- TiMoNiCo5 in Pmm2: PET-OMat-S (machine-learned potential) bulk modulus 191 GPa
- K5LiSbAs in R3m: LAK (remark: doubtful) hole mass (harmonic mean over directions) 1.438 m_e
- Mg2MnSe3 in Imm2: GGA-PBEsol net moment 0.83 μB per atom
- TaZrSe2 in P63/mmc: HISS density of states within about 0.2 eV of the Fermi level 0.791 states/eV per atom, shear modulus (Hill average) 30.94 GPa, Young's modulus (Hill average) 84.26 GPa, elastic constant C11 175.7 GPa, elastic constant C12 40.27 GPa, elastic constant C13 47.37 GPa
- Rh3Cu5 in I-4m2: PET-OMat-S (machine-learned potential) (remark: without LO-TO splitting) top optical phonon 240 cm⁻¹
- CsTlIn2Cl4 in P2/m: r²SCAN energy of formation -1.28 eV per atom
- chalcopyrite zinc tin diphosphide in I-42d: HSE onset of strong absorption (10 per μm) 2.674 eV, reflectance at 589 nm 29.38 %, refractive index at 589 nm 3.362, extinction coefficient at 589 nm 0.131, refractive index at 193 nm 1.968, extinction coefficient at 193 nm 2.757
- In2GaSbN4 in Amm2, on the lattice of In2GaAlN4: GGA-PBEsol density of states within about 0.2 eV of the Fermi level 0.268 states/eV per atom
- CrIr2Ni in I-4m2: SevenNet-l3i5 (machine-learned potential) bulk modulus 302 GPa
- NaLi2AcP2 in P-3m1, +0.8% uniaxial strain along [0001]: r²SCAN (remark: doubtful: the cell may not be fully relaxed) energy relative to the unstrained cell 0.393 meV/atom, uniaxial stress, positive in tension 0.419 GPa
- AgSmSe2 in R-3m: GGA-PBEsol net moment 1.25 μB per atom
- Sc4AuHgC2 in P-6m2: PET-OMAD-S (machine-learned potential) (remark: without LO-TO splitting) top optical phonon 463 cm⁻¹
- chalcopyrite CuGaS2 in I-42d: PBEsol+D3(BJ) computed band gap 0.80 eV [experiment: band gap 2.38 eV (chalcopyrite, 298 K)]
- CsCl-type CsBr in Pm-3m, -0.8% biaxial strain in the (110) plane: PET-OMAD-S (machine-learned potential) volume 37.7 Å³ per atom
- 2H-niobium disulphide: LDA density of states within about 0.2 eV of the Fermi level 0.856 states/eV per atom
- NiPd5Si3 in I-4m2: PET-OMat-S (machine-learned potential) (remark: without LO-TO splitting) top optical phonon 346 cm⁻¹
- Sr2CuP2O8 in C2/m: LDA largest spin moment on one atom 0.191 μB
- baddeleyite-type TiO2 in P21/c: DD-RSH-CAM computed smallest direct gap 4.854 eV [experiment: TiO2 (anatase, I41/amd): smallest direct gap 3.5 eV]
- Sc3Te2S2 in C2/m: MACE-MPA-0 (machine-learned potential) (remark: without LO-TO splitting) top optical phonon 265 cm⁻¹
- La2MnCo3P4 in P-4m2: SCAN+rVV10 volume 14.8 Å³ per atom
- LaBi2O4Cl in P4/mmm, +1% biaxial strain in the (001) plane: r²SCAN+rVV10 computed band gap 1.49 eV [experiment: unstrained LaBi2O4Cl (P21/c): band gap 2.79 eV (powder, optical absorption edge)]
- Sn6Ge5Si in P3m1, -0.8% biaxial strain in the (0001) plane: SevenNet-l3i5 (machine-learned potential) energy relative to the unstrained cell 0.827 meV/atom, mean in-plane stress, positive in tension -0.558 GPa
- CsScS2 in R-3m: HSE lattice constant a 3.882 Å, lattice constant c 23.79 Å, density 3.881 g/cm³, mean distance to the nearest neighbour 2.829 Å
- HfZr3Co4Ni4In4 in P-43m: HSE net moment 0.50 μB per atom